First-principles data

When SnMoS₄ (No. 156) (P = 2 GPa) is calculated with rev-vdW-DF2, the atomic volume is 19.5 Å3/atom.
We ran PBE+D3(BJ)-ATM on ScInN₂ (No. 123) (+2% uniaxial deformation along [001]) and found that its atomic volume is 12.2 Å3/atom.
When rhombohedral elemental bismuth (-3% uniaxial deformation along [11̄00]) is calculated with MACE-MPA-0 (machine-learned potential) (remark: doubtful: it relaxed to a cell whose proportions differ from the given one's by over 8%), the atomic volume is 36.9 Å3/atom. Experimentally, unstrained Bi (R-3m) has a volume of 35.38 Å³/atom (diffraction).
We ran DFT (PBE) on B1 lead monoselenide and found that its atomic volume is 29.9 Å3/atom. Experimentally, PbSe (Fm-3m) has a volume of 28.71 Å³/atom (diffraction).
We ran PET-OMat-S+D3(BJ) (machine-learned potential) on Zr₃Ge₃N₈ (No. 44) and found that its atomic volume is 12.2 Å3/atom.
When 1T-hafnium(IV) selenide is calculated with MACE-MPA-0+D3(BJ) (machine-learned potential), the atomic volume is 23.9 Å3/atom.
When Bi₂RuFeO₆ (No. 146) is calculated with DFT (PBEsol), the atomic volume is 12.1 Å3/atom.
When WTa₂ (No. 69) is calculated with PET-OMat-S (machine-learned potential), the atomic volume is 17.5 Å3/atom.
When Rb₂KFeO₃ (No. 12) is calculated with PBE+U, the atomic volume is 20.6 Å3/atom.
We ran DFT-LDA on TaW₃Mo₂ (No. 8) (-2% uniaxial deformation along [010]) and found that its atomic volume is 15.5 Å3/atom.
When BiScO3 (Pnma) is calculated with DFT (PBEsol), the atomic volume is 12.9 Å3/atom. Experimentally, BiScO3 (C2) has a volume of 13.73 Å³/atom (diffraction).
We ran GFN1-xTB (tight binding) on Ga₃P₂As (No. 9) and found that its atomic volume is 22.9 Å3/atom.
When SnAl₂GeO₆ (No. 146) (+2.4% isotropic strain within the (0001) plane) is calculated with MACE-MPA-0 (machine-learned potential), the atomic volume is 11.0 Å3/atom.
When MgZnO2 (R-3m) (+3% uniaxial strain along [11-20]) is calculated with PBEsol+D3, the atomic volume is 9.6 Å3/atom.
When FeSb₂S₄ (No. 62) is calculated with PET-MAD-S 1.6 (machine-learned potential), the atomic volume is 20.4 Å3/atom. Experimentally, it has a volume of 21.65 Å³/atom (diffraction).
When PbCaFeTaO₆ (No. 216) (P = 3 GPa) is calculated with DFT (PBE), the atomic volume is 11.8 Å3/atom.
We ran CHGNet 0.3.0 (machine-learned potential) on Ti₄InAlO₂ (No. 187) (+0.8% isotropic strain within the (101̄0) plane) and found that its atomic volume is 14.2 Å3/atom.
When Fe₂PtNi₅ (No. 25) (+3% uniaxial deformation along [001]) is calculated with PET-OMat-S (machine-learned potential), the atomic volume is 11.8 Å3/atom.
We ran MACE-MPA-0 (machine-learned potential) on TiRuIr2O8 (Pmmm) (+1% biaxial strain in the (001) plane) and found that its atomic volume is 11.2 Å3/atom.
We ran DFT (PBE) on dhcp palladium and found that its atomic volume is 15.3 Å3/atom. Measurements on Pd (Fm-3m) find a volume of 14.75 Å³/atom (diffraction).
We ran DFT (PBEsol) on HgZnPI (No. 25) (+1% isotropic strain within the (001) plane) and found that its atomic volume is 28.3 Å3/atom.
When Hf5S6Se4 (Cm) (-3% biaxial strain in the (001) plane) is calculated with PBE+D3(BJ), the atomic volume is 21.6 Å3/atom.
We ran PET-OMat-S (machine-learned potential) on Al₂AsSb (No. 160) (+1.5% isotropic strain within the (0001) plane) and found that its atomic volume is 27.4 Å3/atom.
When orthorhombic dicobalt silicide is calculated with PET-OMat-S (machine-learned potential), the atomic volume is 10.7 Å3/atom. Experimentally, it has a volume of 10.89 Å³/atom (diffraction).